First-principles data

## Zn3SeTe2 in P3m1
r2SCAN+D3(BJ) results
theoretical VBM–CBM gap: 1.08 eV

## lithium metatantalate in Pnma
TPSS results
remark: doubtful: it includes the strain energy of another functional's geometry
energy per atom referenced to the Cmcm structure: -73.48 meV atom⁻¹

## SnTiC2 in R-3m
DFT (PBEsol) results
unit-cell edge length a: 3.214 Å
c-axis lattice parameter: 15.55 Å
ρ: 6.825 g/cm^3
nearest-neighbor distance averaged over all atoms: 2.238 Å
shortest C–neighbor distance in the first coordination shell: 2.211 Å
maximum distance from C to its first-shell neighbors: 2.318 Å

## CsS2O6 in R-3m
r2SCAN+D4 results
lowest optical phonon frequency at Γ (imaginary shown as negative): -513.9 cm^-1

## Rb4PtPdF12 in R-3m, -2.4% biaxial strain in (0001), no Poisson relaxation
DFT (PBE) results
nearest-neighbor distance averaged over all atoms: 2.201 Å
shortest F–neighbor distance in the first coordination shell: 1.947 Å
maximum distance from F to its first-shell neighbors: 1.967 Å

## NaH in Fm-3m, +2% biaxial strain in the (001) plane, other dimensions held
DFT (PBE) results
theoretical smallest direct gap: 4.527 eV

## SnGe2SiO8 in C2
DFT (PBEsol) results
static dielectric constant: 5.8

## K3Co2O4 in Cmcm
PBE+U results
unit-cell edge length a: 6.147 Å
length of lattice vector b: 9.234 Å
c-axis lattice parameter: 10.69 Å

## CoAgAl2 in P4/mmm
WC results
enthalpy of formation: -0.34 eV atom⁻¹

## SiGe in Cm, +2.25% shear strain between [001] and [010]
GFN1-xTB (tight binding) results
E(ε) − E(0): 1.069 meV atom⁻¹
shear stress: 0.657 GPa

## Nb2CN in P-3m1, +2% biaxial strain in the (0001) plane, other dimensions held
LAK results
N(E) within ~0.2 eV of EF: 0.473 states/eV per atom
E(ε) − E(0): 18.83 meV atom⁻¹
average in-plane normal stress (+ tensile, − compressive): 13.34 GPa

## ordered Cd0.5Mg0.5Te in P3m1
DFT (PBE) results
cell volume per atom: 35.4 Å³ per atom

## Si6C5Ge in P3m1, under 1.5 GPa
GFN1-xTB (tight binding) results
N(E) within ~0.4 eV of EF: 0.186 states/eV per atom

## InGaAlP3 in P3m1
PET-OMat-S (machine-learned potential) results
Hill-averaged shear modulus GH: 40.10 GPa
polycrystalline Young's modulus (Hill): 101.2 GPa
c11: 130.0 GPa
c12: 43.29 GPa
c13: 36.98 GPa
c33: 144.8 GPa

## hexagonal cadmium(II) telluride
MS2 results
cell volume per atom: 34.2 Å³ per atom
lab value: CdTe (F-43m): volume 34.01 Å³/atom (diffraction)

## rhodium monosilicide in P2_1/c
PET-OMAD-S (machine-learned potential) results
cell volume per atom: 13.0 Å³ per atom
lab value: volume 13.04 Å³/atom (diffraction)